{"compound": "forsterite (Mg2SiO4)", "space_group": "Pnma", "system": "at 1.5 GPa", "observed": "Mg2SiO4 (Pnma) at ambient pressure: volume 10.37 Å³/atom (diffraction)", "method": "rigid-ion Morse (force field)", "volume [Å³/atom]": 10.5}
{"compound": "orthorhombic Fe₃C", "space_group": "Pnma, #62", "system": "-2.4% isotropic strain within the (001) plane", "method": "revPBE", "density of states within about 0.4 eV of the Fermi level [states/eV per atom]": 0.838, "spin polarisation near the Fermi level [%]": -13.01, "largest spin moment on one atom [μB]": 1.887}
{"compound": "Ta3VO10", "space_group": "Pm", "method": "DFT-PBEsol", "calculated smallest direct gap [eV]": 1.637}
{"compound": "orthorhombic Al₄PAs₃", "space_group": "Amm2, #38", "method": "r²SCAN+rVV10", "lowest optical phonon at the zone centre (negative if imaginary) [cm⁻¹]": 77.98}
{"compound": "cubic TiC", "method": "DFT (r2SCAN)", "remark": "without LO-TO splitting", "highest zone-center phonon frequency [cm-1]": 510}
{"compound": "Mg3ZnO4", "space_group": "R-3m", "method": "DFT-PBE", "volume [Å³/atom]": 9.7}
{"compound": "AlB3N4", "space_group": "P3m1", "system": "+2% biaxial strain in the (11-20) plane", "method": "r²SCAN+D4", "mean electron effective mass [m_e]": 0.79}
{"compound": "CuGaSi", "space_group": "P4/nmm", "system": "-4.5% biaxial strain in the (001) plane, other dimensions held", "method": "DFT (LDA)", "remark": "doubtful", "energy relative to the unstrained cell [meV/atom]": 47.93}
{"compound": "orthorhombic Ta₂MoSe₈", "space_group": "Cmmm, #65", "method": "vdW-DF-cx", "formation energy [eV/atom]": -0.16}
{"compound": "hexagonal WMoN₂", "space_group": "P6₃/mmc, #194", "system": "uniaxial ε_[11̄00] = +3%, ε_⊥ = 0", "method": "MACE-MPA-0 (machine-learned potential)", "energy relative to the unstrained cell [meV/atom]": 18.83, "uniaxial stress, positive in tension [GPa]": 19.12}
{"compound": "monoclinic NiPt₃Ge₂Si₂", "space_group": "Pm, #6", "method": "MACE-MPA-0 (machine-learned potential)", "bulk modulus [GPa]": 159}
{"compound": "TaP", "space_group": "P-6m2", "method": "PET-OMat-S (machine-learned potential)", "volume [Å³/atom]": 15.9}